- monoclinic TeSe2O6 (space group P21/c): MACE-MPA-0 (machine-learned potential) formation energy from the elements -0.96 eV atom⁻¹
- orthorhombic Y4C5 (space group Pbam), Ge-on-C substitution (GeC) (site 3 of 3), 1 in every 20 substituted: r2SCAN+SOC electronic DOS in a window of about ±0.4 eV centered on the Fermi energy 0.298 states/eV per atom
- tetragonal Ta2La3N6 (101) surface (space group I4/mmm), 11.9 Å thick film: r2SCAN mean nearest-neighbour distance 2.122 angstrom, slab thickness d between the centres of the outermost atoms 11.48 angstrom, shortest interatomic distance 1.896 angstrom
- orthorhombic AlAg7 (space group Pmmm), Zn-on-Ag substitution (ZnAg) (site 3 of 4), 1 in every 28 substituted: PBEsol (remark: doubtful) energy of substitution -0.09 eV
- orthorhombic AgNCO (space group Cmcm), Cr-on-Ag substitution (CrAg), 1 in every 8 substituted: HSE06 (remark: doubtful: the moment doesn't fit the electron count, so bands are partly filled on this k-mesh) calculated largest E_g near the Fermi energy 1.417 eV, calculated gap between the highest occupied and lowest unoccupied levels 0.000 eV, total magnetic moment per cell 4.75 μB, largest local spin magnetic moment μ_spin 3.675 μB [experiment: undoped AgNCO (Cmcm): optical gap 4.0 eV (optical)]
- orthorhombic Al6RhIr5 (space group Cmmm): r2SCAN V/N 13.4 Å³ per atom
- Ni3In (space group P63/mmc), Sn substituting for In, 1 in 6: BLYP electronic DOS in a window of about ±0.4 eV centered on the Fermi energy 1.118 states/eV per atom, total magnetic moment per cell 2.046 μB, largest local spin magnetic moment μ_spin 0.134 μB
- monoclinic Zn2Au5 (110) surface (space group C2/c), 9.1 Å thick film: v2-sregTM electronic DOS in a window of about ±0.2 eV centered on the Fermi energy 0.306 states/eV per atom
- rhombohedral Hf2InCuO6 (space group R3), neutral native Hf interstitial (Hf_i), 70-atom host supercell, chemical potentials taken from the elemental phases: LDA (remark: doubtful: it includes the strain energy of another functional's geometry) E_f -1.09 eV
- W2Ru5Ir (space group I4/mmm), Pt substituting for Ir, 1 in 4: HSE12s electronic DOS in a window of about ±0.4 eV centered on the Fermi energy 0.584 states/eV per atom
- CrRh7 (space group Fm-3m): PBEsol+DMFT largest persistent d-electron local moment in the paramagnet 2.528 μB, largest instantaneous d-shell moment m_inst 3.120 μB
- orthorhombic PdIrLa2 (010) surface (space group Amm2), 3.9 Å thick film: r2SCAN surface energy 0.97 J m⁻²
- tetragonal Ir2Ta2La (space group I4/mmm), Ni-on-Ir substitution (NiIr), 25% Ni-doped: HSE06 electronic DOS in a window of about ±0.4 eV centered on the Fermi energy 0.524 states/eV per atom
- tetragonal Al2Os (001) surface (space group I4/mmm), 8.3 Å thick film: PET-MAD-S 1.6+D3(BJ) (machine-learned potential) surface energy 2.29 J m⁻²
- HHgOF (space group Pmn21): SevenNet-0+D3(BJ) (machine-learned potential) bulk modulus B 68 GPa
- chalcopyrite AlAgSe2, Sb-on-Se substitution (SbSe), 1 in every 16 substituted: r2SCAN energy of substitution 2.31 eV